Computed values

With r2SCAN meta-GGA, we obtain for Li2Ca5B2N6 [C2] an average volume per atom of 13.5 Å^3/atom.

With r2SCAN+rVV10, we obtain for Ca2BeMoN4 [I-4] an average volume per atom of 12.8 Å^3/atom.

With r2SCAN meta-GGA, we obtain for MoCr2Li3O6 [#12] an average volume per atom of 9.0 Å^3/atom.

Calculations on Ba2CaP2O8 [#12] with r2SCAN meta-GGA yield an average volume per atom of 16.5 Å^3/atom.

Calculations on RbHSO4·H2O [#1] with rev-vdW-DF2 yield an average volume per atom of 12.7 Å^3/atom.

With r2SCAN meta-GGA, we obtain for VFeP [Pnma] an average volume per atom of 11.3 Å^3/atom.

With r2SCAN meta-GGA, we obtain for FeNi2Li3O6 [#12] an average volume per atom of 8.6 Å^3/atom.

With r2SCAN+U, we obtain for TlFeCl6 [R-3] an average volume per atom of 24.0 Å^3/atom.

Measurements on B2O3 (P3121) find a volume of 9.05 Å³/atom (diffraction). With r2SCAN meta-GGA, we obtain for B2O3 [P212121] an average volume per atom of 11.1 Å^3/atom.

Calculations on YCuTeSe [Pnma] with r2SCAN meta-GGA yield an average volume per atom of 26.0 Å^3/atom.

Calculations on Ir3Os3Ta2 [#65] with DFT (PBE) yield an average volume per atom of 15.1 Å^3/atom.

Calculations on MoSeI [#216] with r2SCAN meta-GGA yield an average volume per atom of 24.9 Å^3/atom.

Measurements on LiPd2Sn (Fm-3m) find a volume of 15.36 Å³/atom (diffraction). Calculations on LiPd2Sn [Fm-3m] with r2SCAN meta-GGA yield an average volume per atom of 15.6 Å^3/atom.

With r2SCAN+U, we obtain for CrNdSrO4 [#107] an average volume per atom of 13.0 Å^3/atom.

With DFT (PBE), we obtain for NbNi8 [I4/mmm] an average volume per atom of 11.5 Å^3/atom.

With r2SCAN meta-GGA, we obtain for Pt3Ba2Li14 [#155] (spin-paired calculation) an average volume per atom of 19.8 Å^3/atom.